We ran vdW-DF3-opt2 on ammoniated mercury (Pmma) and found that its volume is 15 Å3/atom. We ran r2SCAN on AgCuO2 (C2/m) and found that its volume is 12 Å3/atom. When AgCuO2 (R-3m) is measured, the volume is 12.39 Å³/atom (diffraction). We ran r²SCAN+D4 on niobium dioxide chloride (Pnma) and found that its volume is 18 Å3/atom. We ran PBEsol on Sc3Mg (P6_3/mmc) and found that its volume is 23 Å3/atom. We ran r2SCAN on LiN2 (P63/mmc) and found that its volume is 10 Å3/atom. When CuNbS2 (Pnma) is calculated with r2SCAN, the volume is 17 Å3/atom. We ran r2SCAN on CaPt2Be2 (I4/mmm) and found that its volume is 16 Å3/atom. We ran r²SCAN+rVV10 on LiAlSiSe4 (I222) and found that its volume is 25 Å3/atom. We ran r²SCAN+rVV10 on Li3B2 (R-3m) and found that its volume is 13 Å3/atom. When Na2Be3O4 (R32) is calculated with r2SCAN, the volume is 9 Å3/atom. We ran r2SCAN on CuInMoO5 (C2) and found that its volume is 14 Å3/atom. When Ra2MoO5 (Pna21) is calculated with HSE06, the volume is 17 Å3/atom. We ran r²SCAN+rVV10 on KCeNiAcO6 (F-43m) and found that its volume is 13 Å3/atom. When beta-gallium selenide (P6_3/mmc) is calculated with vdW-DF-cx, the volume is 25 Å3/atom. Experimentally, GaSe (P63/mmc) has a volume of 24.13 Å³/atom (diffraction). When elpasolite CLLC is calculated with r²SCAN+rVV10, the volume is 30 Å3/atom. We ran r2SCAN on RbKGe2I6 (R3) and found that its volume is 44 Å3/atom. When BaSn3 (P63/mmc) is calculated with r2SCAN, the volume is 32 Å3/atom. Experiment gives BaSn3 (P63/mmc) a volume of 30.93 Å³/atom (120 K, diffraction). We ran r2SCAN on Mg3B2 (P6_3/mmc) and found that its volume is 14 Å3/atom. When MgGe2As2 (I4_1/amd) is calculated with r2SCAN, the volume is 24 Å3/atom. We ran r²SCAN+rVV10 on Ba2Cd (I4/mmm) and found that its volume is 46 Å3/atom. In the lab, Ba2Cd (I4/mmm) shows a volume of 46.23 Å³/atom (diffraction). We ran r2SCAN on TbFe2C2 (I4/mmm) and found that its volume is 11 Å3/atom. We ran r2SCAN on K2B12H3I9 (R3) and found that its volume is 27 Å3/atom. When LiGa3O2F6 (P-3m1) is calculated with r2SCAN, the volume is 11 Å3/atom. When B2 LaTl is calculated with r2SCAN, the volume is 31 Å3/atom. Experiment gives LaTl (Pm-3m) a volume of 30.49 Å³/atom (diffraction). We ran r2SCAN on Pa3In4 (P4/mbm) and found that its volume is 26 Å3/atom. When Ca2CoH4 (I4/mmm) is calculated with r2SCAN, the volume is 13 Å3/atom. We ran r2SCAN on sodium orthovanadate (C2) and found that its volume is 14 Å3/atom. We ran r²SCAN+rVV10 on BiZrO3(IO3) (P21/c) and found that its volume is 14 Å3/atom. When lithium tetraborate (I4_1cd) is calculated with PBEsol, the volume is 9 Å3/atom. As measured, it has a volume of 8.89 Å³/atom (diffraction). We ran r2SCAN on Bi(OH)F2 (Cc) and found that its volume is 13 Å3/atom. When Mg2Sn(CN2)N2 (P-3m1) is calculated with r2SCAN, the volume is 11 Å3/atom. When Yb2Ge (Fm-3m) is calculated with r2SCAN, the volume is 29 Å3/atom. When Yb2Ge (Pnma) is measured, the volume is 27.43 Å³/atom (diffraction).